Task: estimate the TM result for tetragonal PtPd2Sn (P4/mmm, tetragonal).
Answer: calculated Eg 0.00 eV

Task: estimate the DFT (r2SCAN) result for monoclinic Sr2Mg2ZnHg3Si4 (Cm, monoclinic) (lattice fixed to that of Sr2Mg2ZnCu3Si4).
Answer: calculated Eg 0.00 eV

Q: What does evGW0@r2SCAN give for Cs2NaCrF6 (Fm-3m)?
A: The calculated Eg is 7.94 eV.

Q: What does hybrid DFT (HSE06) give for tetragonal Ta3B2 (P4/mbm, tetragonal)?
A: The calculated Eg is 0.00 eV.

Q: What does HSE06@PBE give for rhombohedral Y3AlO6 (R3, rhombohedral) (under an applied pressure of 6 GPa)?
A: The calculated Eg is 6.49 eV.

Q: What does GFN1-xTB (tight binding) give for B5PAs3Sb (R3m) (-0.5% biaxial strain in the (0001) plane)?
A: The calculated Eg is 0.99 eV.

Q: What does hybrid DFT (HSE06) give for Be2HgZn2Se5 (R3m) (-1.5% uniaxial strain along [11-20])?
A: The calculated Eg is 1.46 eV.

Q: What does rMS-RPBEl give for Ba2TlP2 (Cmc21)?
A: The calculated Eg is 0.00 eV.

Q: What does DFT (LDA) give for orthorhombic MoPSb (Cmc2_1, orthorhombic) (-0.8% (100) biaxial strain)?
A: The calculated Eg is 0.00 eV.

Task: estimate the hybrid DFT (HSE06) result for hexagonal ReIr3 (P6_3/mmc, hexagonal).
Answer: calculated Eg 0.00 eV

Q: What does PBE0 give for Ga3Al3P4N2 (P3m1) (-2.4% biaxial strain in the (11-20) plane)?
A: The calculated Eg is 1.38 eV.

Task: estimate the rMS-RPBEl result for hexagonal MnGeN2 (P6_3/mmc, hexagonal).
Answer: calculated Eg 0.00 eV
When MnGeN2 (Pna21) is measured, the band gap is 2.5 eV (powder, diffuse reflectance).